First-principles data

YGa4 (space group #74), (100) surface, 8.8 Å film / r²SCAN+SOC (remark: doubtful: it includes the strain energy of another functional's geometry) / specific surface energy 0.88 J/m²
HgAs2 (space group P-3m1), (11-20) surface, 9.2 Å film / r2SCAN meta-GGA / ionization energy 4.78 eV
Y6GaSn2 (space group #189), point defect Ga_Sn⁰, 27-atom cell / SOGGA11 / N(E) within ~0.4 eV of E_F 1.305 states/eV per atom
SrCu3 (space group #166) / MACE-MPA-0 (machine-learned potential) / average volume per atom 20.4 A^3/atom
SrGeF6 (space group Fm-3m) / r2SCAN meta-GGA (remark: doubtful) / hole effective mass m_h* harmonically averaged over directions 6.624 m0
MgAg6Bi (space group #187), point defect Cd_Mg, 1 in 6 / r2SCAN meta-GGA / N(E) within ~0.4 eV of E_F 0.306 states/eV per atom
LiZnBO3 (space group #2), point defect Si_B (site 2 of 2), 1 in 8 / r2SCAN meta-GGA / unit-cell parameter a 5.095 angstrom / lattice parameter b 6.233 angstrom / length of lattice vector c 8.105 angstrom / average nearest-neighbor distance at the 3-coordinate dopant site 1.613 angstrom / volume change per atom 5.150 %
orthorhombic FeB4 / MACE-MPA-0 (machine-learned potential) / average volume per atom 7.0 A^3/atom [experiment: volume 7.28 Å³/atom (diffraction)]
Ag2AlBS4 (space group #5) / HSE06 hybrid DFT / theoretical bandgap 3.25 eV
Sc6Si2C (space group #225), point defect W_Sc, 1 in 24 / HSE06 hybrid DFT / ΔE_sub 1.48 eV
YbCuAs2 (space group #129), (100) surface, 9.7 Å film / r²SCAN+SOC / vacuum work function 4.43 eV
Mn3Al4 (space group I4/mmm), Zn substituting for Mn (8-fold site), 1 in 15 / DFT (PBEsol) / N(E) within ~0.4 eV of E_F 0.750 states/eV per atom / spin polarization near E_F -16.07 % / net spin magnetic moment per cell 0.949 μB / max. atomic spin moment m_s 0.458 μB
PtS (space group P42/m), Ga substituting for Pt (site 3 of 3), 1 in 16 / r2SCAN meta-GGA / unit-cell parameter a 6.465 angstrom / length of lattice vector c 6.645 angstrom / average nearest-neighbor distance at the 4-coordinate dopant site 2.486 angstrom / volume change per atom 0.908 %
ordered In0.4Al0.6P0.4As0.6 (space group #44) / DFT (PBEsol) (remark: without LO-TO splitting) / highest Γ-point phonon frequency 414 cm⁻¹
AgC4NH3I (space group #2), point defect Ga_C (site 3 of 4), 1 in 16 / DSH (remark: doubtful) / theoretical largest spacing between adjacent energy levels near the Fermi level 2.612 eV [experiment: undoped AgC4NH3I (P-1): optical gap 2.92 eV (powder, diffuse reflectance)]
CuInSiTe4 (space group #82), point defect Cd_In, 1 in 5 / r2SCAN meta-GGA / ΔE_sub 0.47 eV
Ag9AuSn4 (space group #2), close pair / HSE06 hybrid DFT / N(E) within ~0.4 eV of E_F 0.263 states/eV per atom
SnTe2 (space group #205) / DFT-LDA (remark: doubtful: the average over energy may be far from the value at the Fermi level itself, and can even change the other way) / N(E) within ~0.4 eV of E_F 0.462 states/eV per atom
ScMnAl (space group #74), point defect Mn_Al⁰, 36-atom cell / r2SCAN meta-GGA / N(E) within ~0.4 eV of E_F 0.942 states/eV per atom / spin polarization near E_F -41.14 % / net spin magnetic moment per cell 32.67 μB / max. atomic spin moment m_s 3.138 μB
Pt5Ag6, (100) film, about 9 Å thick ({211} on the underlying cubic axes) / DFT (PBEsol) / N(E) within ~0.2 eV of E_F 0.793 states/eV per atom
InGe6Te8 (space group R-3) / HSE12s / N(E) within ~0.4 eV of E_F 0.310 states/eV per atom
KNa2Au3C6 (space group #12) / DFT-LDA / hole effective mass m_h* harmonically averaged over directions 0.764 m0
Mg4CuGa (space group C2/c), neutral Mg interstitial, 24-atom cell / r2SCAN meta-GGA (remark: doubtful: the result may have an error that comes from the set-up or the analysis) / maximum host-atom displacement 2.258 angstrom
V3W3Cr2, (010) film, about 8 Å thick ({110} on the underlying tetragonal axes), with Nb for the outermost V / r2SCAN meta-GGA / N(E) within ~0.2 eV of E_F 0.774 states/eV per atom
UB2C (space group Pmma), (001) surface, 4.1 Å film / r²SCAN+D4 / specific surface energy 3.34 J/m²
CaScCuSe3 (space group #63), point defect Ni_Cu, 1 in 6 / PBEsol+SOC (remark: doubtful: the moment doesn't fit the electron count, so bands are partly filled on this k-mesh) / net spin magnetic moment per cell 0.535 μB / max. atomic spin moment m_s 0.340 μB / max. abs. orbital moment on a single atom 0.018 μB
ScCd3InO6 (space group #160), point defect Zn_In, 1 in 4 / WC (remark: doubtful: it includes the strain energy of another functional's geometry) / ΔE_sub 2.60 eV
Au8Ag3, (100) film, about 13 Å thick ({510} on the underlying cubic axes), with Cu for the outermost Au / DFT (PBEsol) / N(E) within ~0.2 eV of E_F 0.268 states/eV per atom
TaMo3 (space group #123) / DFT (PBEsol) / N(E) within ~0.4 eV of E_F 0.512 states/eV per atom
TaWMo2N4 (space group #5), point defect C_i⁰, 24-atom cell / MS1 / N(E) within ~0.4 eV of E_F 0.387 states/eV per atom
Ni, point defect Hf_Ni, 1 in 27 / r2SCAN meta-GGA / unit-cell parameter a 3.514 angstrom / average nearest-neighbor distance at the 12-coordinate dopant site 2.531 angstrom / volume change per atom 3.069 %
HfZr2Pd (space group #123), point defect v_Hf⁰, 32-atom cell, from the pure elements / PET-OMat-S (machine-learned potential) / formation energy E_f 2.67 eV